First-principles data

DFT (PBEsol) predicts that the (100) surface of Mg2Zn3Te5 (space group Imm2) (4.4 Å film) has an ionization energy of 5.58 eV.
DFT (PBEsol) predicts that the (10-10) surface of PbSn2SSe2 (space group P-3m1) (10.9 Å film) has an ionization energy of 4.61 eV.
DFT (PBEsol) predicts that a W dopant on a Mo site in orthorhombic MoN (space group Amm2) (12.5% W doping, -3% biaxial strain in the (10-10) plane) has a cell parameter a of 2.741 Å, a unit-cell parameter b of 2.759 Å, a c of 5.041 Å, an average distance from the dopant site to its 6 nearest neighbors of 2.119 Å and a ΔV/V (per-atom volumes) of 0.127 %.
PET-MAD-S 1.6 (machine-learned potential) predicts that TiWCu2 (space group P4mm) has an energy of mixing ΔE_mix (reference states: TiCu and WCu, both in space group P4/nmm) of 41.80 meV atom⁻¹.
DFT (PBE) predicts that vacancy-ordered double perovskite Rb2PtCl6 has a cell parameter a of 10.22 Å, a theoretical density of 3.604 g/cc, a mean NN distance of 2.630 Å and an average bond length from Rb to its 12 closest atoms of 3.618 Å. Experiment gives it a = 9.88 Å (K2PtCl6 type) and a density of 3.94 g/cm³ (290.65 K).
DFT (PBE) gives ilmenite CoTiO3(0001) surface (film thickness 14.0 Å) a magnetic moment of 0.60 μB/atom.
DFT (PBEsol) gives tetragonal SnSi2Ge3(100) surface (space group I-4m2) (H-terminated 8.1 Å slab) an ionization energy of 4.35 eV.
DFT (PBE) predicts that W2Ni3Si Laves phase(10-10) surface (film thickness 12.3 Å) has a density of states within about 0.2 eV of the Fermi energy of 1.127 states/eV per atom.
DFT (PBEsol) predicts that rhombohedral MgTiO3 (space group R32) has a max. Γ phonon freq. (computed cell) of 691.0 cm^-1.
PBE+D4 predicts that a neutral As interstitial in triclinic Ga3AlAs4 (space group P1) (periodic cell with 32 atoms) (remark: doubtful: the moment doesn't fit the electron count, so bands are partly filled on this k-mesh) has a total spin magnetic moment of the cell of 0.893 Bohr magnetons and a largest on-site spin moment of 0.343 Bohr magnetons.
HSE06@PBE gives monoclinic Zr2O2STe(100) surface (space group P21) (film thickness 5.8 Å) an E_vac − E_CBM of 3.47 eV.
DFT (PBEsol) predicts that rock-salt LuS has a volume per atom of 18.7 Å^3/atom. In experiments on it, the volume is 18.85 Å³/atom (diffraction).
DFT (PBE) predicts that a neutral Zn vacancy defect in cubic ZnO (space group F-43m) (periodic cell with 32 atoms) (remark: doubtful: the moment doesn't fit the electron count, so bands are partly filled on this k-mesh) has a total spin magnetic moment of the cell of 1.778 Bohr magnetons and a largest on-site spin moment of 0.214 Bohr magnetons.
DFT (PBEsol) predicts that a neutral Ge vacancy in Hf3Ge2 (space group P4/mbm) (30-atom cell) has a density of states within about 0.4 eV of the Fermi energy of 0.711 states/eV per atom.
MACE-MPA-0 (machine-learned potential) gives monoclinic NbSnSeS3 (space group Pm) (remark: doubtful: it includes the strain energy of another functional's geometry) a formation enthalpy of -0.59 eV/atom.
DFT (PBEsol) gives orthorhombic CrCS(100) surface (space group Pmn21) (film thickness 5.8 Å) a calculated energy band gap of 0.00 eV.
PBE+D3 predicts that hcp Zn(10-10) surface (film thickness 9.1 Å) has a density of states within about 0.4 eV of the Fermi energy of 0.315 states/eV per atom.
HSEsol predicts that the (11-20) surface of pilsenite (Bi4Te3) (space group R-3m) (8.9 Å film) has a calculated Eg^dir of 0.518 eV.
DFT (PBE) gives a film with its surfaces parallel to the (100) planes of GaAl2As3 (slab thickness ca. 8 Å, Miller indices {110} referred to the underlying cubic lattice) a cell parameter a of 4.066 Å, a unit-cell parameter b of 17.21 Å, a mean NN distance of 2.463 Å and a vertical height h between the lowest and highest atoms of 6.592 Å.
DFT (PBE) gives InGa3S6 (space group R3) a calculated largest Eg near the Fermi energy of 0.245 eV and a calculated gap between the highest occupied and lowest unoccupied levels of 0.245 eV.
r2SCAN meta-GGA predicts that trigonal In5GaN6(10-10) surface (space group P31m) (film thickness 10.4 Å) has a specific surface energy of 1.56 J/m^2.
DFT-LDA gives a neutral Ni vacancy (site 2 of 2) in NaLaNi4Si2 (space group P-6m2) (32-atom cell) a density of states within about 0.4 eV of the Fermi energy of 0.648 states/eV per atom.
DFT (PBE) predicts that the (001) surface of AgFeAs (space group P4/nmm) (18.3 Å film) (remark: doubtful) has a vacuum work function of 3.52 eV.
PBE+D3(BJ) gives an atomically thin sheet of monoclinic ZrTiS2Se2 (space group Pm) (number of layers: 2) a mean NN distance of 2.497 Å, a vertical height h between the lowest and highest atoms of 8.906 Å and a mean interlayer spacing ⟨d⟩ of 5.832 Å.
DFT (PBEsol) predicts that the (11-20) surface of Au6Cu (space group R-3m) (7.3 Å film) (remark: doubtful: it includes the strain energy of another functional's geometry) has a specific surface energy of 1.57 J/m^2.
r2SCAN meta-GGA gives the (10-11) surface of GeSb2Te4 (space group R-3m) (11.0 Å film) a vacuum work function of 4.42 eV.
PET-OMat-S (machine-learned potential) gives a neutral Se vacancy defect (site 5 of 7) in trigonal W4Se7Te (space group P3m1) (36-atom cell, μi = μi(pure element)) (remark: doubtful: it includes the strain energy of another functional's geometry) a defect formation energy of 2.79 eV.
RPBE gives the (100) surface of AgNiIn (space group I4mm) (9.4 Å film) a vacuum work function of 4.06 eV.
HSE06+D3(BJ) predicts that ZnSnAsP (space group Cc) has a calculated largest Eg near the Fermi energy of 1.159 eV and a calculated gap between the highest occupied and lowest unoccupied levels of 1.159 eV.
MACE-MPA-0+D3(BJ) (machine-learned potential) predicts that an atomically thin sheet of orthorhombic Ti2N2ClBr (space group Pmm2) (1 ML) has a cleavage energy of 0.32 J/m^2.
PET-OMat-S+D3(BJ) (machine-learned potential) gives zinc-blende AlAs (space group F-43m) a Voigt–Reuss–Hill shear modulus of 39.60 GPa, an isotropic Young's modulus in the Voigt–Reuss–Hill (VRH) scheme of 100.6 GPa, an elastic stiffness coefficient c11 of 108.4 GPa, an elastic stiffness coefficient c12 of 55.41 GPa, an elastic stiffness coefficient c44 of 51.86 GPa and a VRH Poisson's ratio of 0.271. When it is measured, the shear modulus is 44 GPa, the Young's modulus is 116 GPa, the C11 is 119.9 GPa (zincblende), the C12 is 57.2 GPa (zinc blende, 300 K), the C44 is 59 GPa and the Poisson's ratio is 0.27.
PBE+D3(BJ) predicts that a neutral S interstitial in Mo2S3Se (space group P3m1) (24-atom cell, from the pure elements) has a defect formation energy of 2.67 eV.